Computed values

Within r2SCAN, Al4Ti2Lu (I4/mmm) is found to have an energy of formation of -0.5 eV/atom.
RuSi (Pnma) (constrained to the NiSi lattice) was studied in r2SCAN, where its density of states within about 0.2 eV of the Fermi level equals 0.596 states/eV per atom.
Within PBEsol, TlLiCs2Cl6 (Fm-3m) (remark: without LO-TO splitting) is found to have a top optical phonon of 262 cm-1.
Al3Rh2W (P4/mmm) was studied in PBEsol, where its calculated band gap equals 0.0 eV.
Within r2SCAN, Mo6B3C (Amm2) (ε_biax = -1% in the (001) plane) is found to have a longest distance from C to its first shell of neighbours of 2.389 Å.
Within r2SCAN, GaCuSTe (I2_12_12_1) is found to have a bulk modulus of 67 GPa.
Within HSE06, zinc-blende SiGe (F-43m) (at 4.5 GPa) is found to have a calculated band gap of 1.1 eV. In the lab, Si0.5Ge0.5 (alloy, amorphous) shows an optical gap of 1.43 eV (film, hydrogenated a-Si,Ge:H, about 50 at.% Ge, magnetron sputtered, Tauc plot).
Within PBEsol, ZnLa2BaSe5 (I4/mcm) is found to have an energy of formation of -1.8 eV/atom.
Sn4STe3 (R-3m) was studied in PBEsol (remark: without LO-TO splitting), where its top optical phonon equals 184 cm-1.
CuLi3 (Pmm2) was studied in PET-OMAD-S (machine-learned potential), where its lowest optical phonon at the zone centre (negative if imaginary) equals 26.38 cm⁻¹.
Within r2SCAN+SOC, Sn2SiGe2 (R3m) (remark: doubtful: it includes the strain energy of another functional's geometry) is found to have an energy of formation of 0.1 eV/atom.
Within LDA, Li2AgBiBr6 (R3) (+2% biaxial strain in the (0001) plane) is found to have a volume of 26 Å³/atom.
Within SevenNet-0 (machine-learned potential), Cd2Pb4Se5S (C2/m) (remark: doubtful: the cell and its end members may not have kept one structure) is found to have an energy of mixing from Pb2CdS3 and Pb2CdSe3 in the Immm structure of 1.809 meV/atom.
Ag2LaGeSi (I4mm) (ε_biax = +1.2% in the (001) plane) was studied in r2SCAN, where its strain normal to the (001) plane equals -1.052 %.
Within HSE12s, Cd3MnO4 (Pmmm) is found to have a net moment of 0.0 μB/atom.
NaCl-type GaN was studied in HSE06, where its calculated band gap equals 1.9 eV. As measured, GaN (adamantine) has a band gap of 3.4 eV (300 K).
AlGa2N3 (P3m1) (+2% [0001] uniaxial strain) was studied in DD-r2SCANH, where its calculated smallest direct gap equals 3.945 eV. Experiment gives AlGa2N3 (alloy, P63mc) a band gap of 4.09 eV (film, photoluminescence peak).
Within HSE06, wurtzite-kesterite SnZnAg2S4 (ε_biax = +1.5% in the (001) plane) is found to have a calculated smallest direct gap of 1.807 eV, an energy relative to the unstrained cell of 2.751 meV/atom and a mean in-plane stress, positive in tension of 1.259 GPa.
Within HSE06, CoSnCl5F (P1) (remark: without LO-TO splitting) is found to have a top optical phonon of 413 cm-1.
AlGa4BAs6 (P3m1) was studied in r2SCAN0, where its calculated smallest direct gap equals 1.452 eV.
Mn4Co3Fe (Im-3m) was studied in r2SCAN (remark: doubtful), where its energy of formation equals -0.1 eV/atom.
Within PBEsol, InGa2Te2 (R3m) is found to have a lowest optical phonon at the zone centre (negative if imaginary) of 65.88 cm⁻¹.
Ga2In2SSe3 (Pm) (ε_biax = -3% in the (001) plane) was studied in DD-r2SCANH, where its calculated smallest direct gap equals 2.414 eV.
BaSbAsO6 (P312) (at p = 4 GPa) was studied in HSE06, where its calculated smallest direct gap equals 5.424 eV.
H4NF-III (shear strain of +1.5% between the [110] and [001] directions) was studied in HSE06, where its lowest optical phonon at the zone centre (negative if imaginary) equals 205.9 cm⁻¹.
Within HSE06, Cu2CdPbS2Se2 (Fmm2) is found to have an energy of formation of -0.4 eV/atom.
Within HSE06, SnCd2Se3S (Cm) (remark: doubtful: it includes the strain energy of another functional's geometry) is found to have an energy of mixing from Cd2SnSe4 and Cd2SnS4 in the I-42m structure of 1.588 meV/atom.
Within PBEsol, D022 Al3Ta is found to have a volume of 16 Å³/atom. When it is measured, the volume is 15.75 Å³/atom (293 K, diffraction).
Within PBEsol, HgPbNa2Cl6 (R3) is found to have a calculated band gap of 2.2 eV.
Within HSE06, Al2CuPt (Cm) is found to have a calculated band gap of 0.0 eV.
Within r2SCAN+rVV10, HgGeF6 (R-3) is found to have a hole mass (harmonic mean over directions) of 3.186 m_e.
SrBaSeSO8 (P3m1) (+1% (10-10) biaxial strain, out-of-plane dimension fixed) was studied in r2SCAN (remark: without LO-TO splitting), where its top optical phonon equals 1156 cm-1.